DFT-PBEsol predicts that a (112̄0) slab of hexagonal vanadium diboride (slab thickness = 9.0 Å) has a work function of 5.28 eV. In the lab, VB2 (P6/mmm) shows a work function of 3.98 eV (extrapolated to 0 K from linear high-temperature dependence).
PBE0 gives a neutral S-on-Br antisite in SbSBr (Pnma) (24-atom cell) a calculated widest gap near the Fermi level of 1.620 eV, a calculated gap between filled and empty levels of 1.075 eV, a net spin moment of the cell of 1 μB and a largest spin moment on one atom of 0.344 μB. When undoped SbSBr (Pnma) is measured, the band gap is 2.2 eV.
DFT (LDA) gives IrPtGe₂ (Pmn2₁, orthorhombic) a density of states within about 0.2 eV of the Fermi level of 0.146 states/eV per atom.
DFT-PBEsol gives gallium substituting for silicon (site 4 of 4) in MoSi₄C₅ (P3m1, trigonal) (substituted fraction x = 1/16) a density of states within about 0.4 eV of the Fermi level of 0.164 states/eV per atom.
DFT-PBE predicts that ordered Mg₀.₇₅Zn₀.₂₅O (P4/mmm, tetragonal) has a formation energy of -2.37 eV per atom.
TPSS predicts that Pb2HfNbO6 (P4/mmm) has a calculated band gap of 0.00 eV.
DFT-PBE predicts that a (100) slab of ordered PdTe₀.₅Se₁.₅ (P2₁, monoclinic) (slab thickness = 12.1 Å) has an electron affinity of 4.28 eV.
PET-OMat-S (machine-learned potential) gives Li18Si3Ge5 (P3m1) a volume of 15.3 Å³ per atom.